Calculated properties

CdO in Fm-3m by DFT (LDA) => density of states within about 0.2 eV of the Fermi level 0.212 states/eV per atom, mean Fermi velocity 2.344 10⁵ m/s, shear modulus (Hill average) 51.37 GPa, Young's modulus (Hill average) 139.6 GPa, elastic constant C11 240.6 GPa, elastic constant C12 126.7 GPa
BaMgPb in P4/nmm by N12 => density of states within about 0.2 eV of the Fermi level 0.394 states/eV per atom, shear modulus (Hill average) 17.10 GPa, Young's modulus (Hill average) 42.39 GPa, elastic constant C11 59.52 GPa, elastic constant C12 10.98 GPa, elastic constant C13 16.62 GPa
InCr4Mo in No. 216, with the lattice vectors of MoCr4Al by optPBE-vdW => density of states within about 0.2 eV of the Fermi level 0.686 states/eV per atom
AlY in No. 63 by PBEsol+SOC => density of states within about 0.2 eV of the Fermi level 1.180 states/eV per atom, mean Fermi velocity 2.692 10⁵ m/s
Sn2NbS6 in No. 12, -1.5% [001] uniaxial strain by r2SCAN+rVV10 => density of states within about 0.2 eV of the Fermi level 0.205 states/eV per atom
A7 P in R-3m, +0.5% uniaxial strain along [1-100] by r2SCAN+D3(BJ) => density of states within about 0.2 eV of the Fermi level 0.146 states/eV per atom, energy relative to the unstrained cell 0.132 meV/atom, uniaxial stress, positive in tension 0.653 GPa, mean Fermi velocity 6.359 10⁵ m/s
VSn2Se6 in P-31m by DFT (LDA) (remark: not the ground state; doubtful) => density of states within about 0.2 eV of the Fermi level 0.553 states/eV per atom
HfMoSi3C5 in P3m1 by r2SCAN+rVV10 (remark: doubtful: the average over energy may be far from the value at the Fermi level itself, and can even change the other way) => density of states within about 0.2 eV of the Fermi level 0.348 states/eV per atom
Pb2MnWO6 in Fm-3m by BLYP => density of states within about 0.2 eV of the Fermi level 0.185 states/eV per atom, spin polarisation near the Fermi level 40.00 %, largest spin moment on one atom 4.302 μB
beta-Ta2N, -2.4% [1-100] uniaxial strain by r2SCAN+SOC => density of states within about 0.2 eV of the Fermi level 0.339 states/eV per atom, uniaxial stress, positive in tension -8.841 GPa
In3Au3Ni3Pd in No. 156, (0001) in-plane biaxial strain of -1.6% by SOGGA11 => density of states within about 0.2 eV of the Fermi level 0.558 states/eV per atom, energy relative to the unstrained cell 6.075 meV/atom, mean in-plane stress, positive in tension -3.288 GPa
Al4AgCo3 in No. 123 by HSE12s (remark: doubtful: the k-mesh, or the interpolation on it, may be too coarse) => density of states within about 0.2 eV of the Fermi level 0.234 states/eV per atom
NiCo in No. 51, at 10 gigapascals by HSE12 => density of states within about 0.2 eV of the Fermi level 0.372 states/eV per atom, spin polarisation near the Fermi level -50.33 %, largest spin moment on one atom 2.165 μB; vs measured: NiCo (alloy, Fm-3m) at ambient pressure: ordered moment = 1.8 μB (for Co, neutron diffuse scattering)
Y5N in No. 166 by r2SCAN-L => density of states within about 0.2 eV of the Fermi level 1.080 states/eV per atom
NiTa7 in No. 139 by optB88-vdW => density of states within about 0.2 eV of the Fermi level 0.750 states/eV per atom
SnZnPb2S4 in No. 166 by TM => density of states within about 0.2 eV of the Fermi level 0.025 states/eV per atom
PbSiGe2 in No. 38, +0.8% [100] uniaxial strain by OFR2 => density of states within about 0.2 eV of the Fermi level 0.070 states/eV per atom
rutile MoO2 in No. 136, (110) in-plane biaxial strain of -0.75% by DFT (PBEsol) => density of states within about 0.2 eV of the Fermi level 0.646 states/eV per atom, spin polarisation near the Fermi level 36.28 %, largest spin moment on one atom 1.157 μB, energy relative to the unstrained cell 2.417 meV/atom, mean in-plane stress, positive in tension -4.238 GPa
Co5Ge3 in No. 65, under biaxial strain of +2.4% in the (010) plane, other dimensions fixed by DFT (PBEsol) => density of states within about 0.2 eV of the Fermi level 0.711 states/eV per atom, spin polarisation near the Fermi level -11.69 %, largest spin moment on one atom 0.587 μB, mean in-plane stress, positive in tension 10.99 GPa
Co2Ru3Cr in No. 38 by DFT (PBEsol) => density of states within about 0.2 eV of the Fermi level 1.045 states/eV per atom
NiCo2Mo3Si3 in No. 156, -1% [1-100] uniaxial strain by DFT (PBEsol) => density of states within about 0.2 eV of the Fermi level 0.603 states/eV per atom, energy relative to the unstrained cell 0.373 meV/atom, uniaxial stress, positive in tension -0.962 GPa
PdCoB2 in No. 26, with the lattice vectors of CoNiB2 by DFT (PBEsol) => density of states within about 0.2 eV of the Fermi level 0.513 states/eV per atom
GaAl3Au2Ti2 in No. 69 by OFR2 => density of states within about 0.2 eV of the Fermi level 0.491 states/eV per atom
SnAg2Ni5 in No. 139 by v2-sregTM => density of states within about 0.2 eV of the Fermi level 0.961 states/eV per atom
Nb6FeBi2 in P-62m by OFR2 => density of states within about 0.2 eV of the Fermi level 0.785 states/eV per atom
TlNi2Se2 in No. 139 by DFT (PBEsol) => density of states within about 0.2 eV of the Fermi level 0.942 states/eV per atom
Cu3Au-type Ni3Pt, +3% [110] uniaxial strain by DFT (PBEsol) => density of states within about 0.2 eV of the Fermi level 1.590 states/eV per atom, mean Fermi velocity 2.579 10⁵ m/s, spin polarisation near the Fermi level -66.62 %, largest spin moment on one atom 0.767 μB, energy relative to the unstrained cell 7.992 meV/atom, uniaxial stress, positive in tension 7.157 GPa
NiIrMnTa in No. 47 by HSE03 => density of states within about 0.2 eV of the Fermi level 0.424 states/eV per atom, spin polarisation near the Fermi level -81.32 %, largest spin moment on one atom 3.485 μB
ε-W2C, (11-20) in-plane biaxial strain of +1% by DFT (r2SCAN) => density of states within about 0.2 eV of the Fermi level 0.560 states/eV per atom, energy relative to the unstrained cell 4.662 meV/atom, mean in-plane stress, positive in tension 5.986 GPa
Fe5Co4Ni in P4/m by DFT (PBEsol) => density of states within about 0.2 eV of the Fermi level 0.981 states/eV per atom, spin polarisation near the Fermi level -69.67 %, largest spin moment on one atom 2.688 μB
NiTl2H4 in No. 139 by DFT (PBEsol) => density of states within about 0.2 eV of the Fermi level 0.232 states/eV per atom
In4BN4As in No. 160 by rev-vdW-DF2 => density of states within about 0.2 eV of the Fermi level 0.191 states/eV per atom